C6H8Cl2CuN4 (P-1): calculated and measured properties

### Volume
| source | value | notes |
|---|---|---|
| lab | 10.61 Å³/atom | 100 K, diffraction |
| r2SCAN+rVV10 | 10.35 Å³/atom | calculated |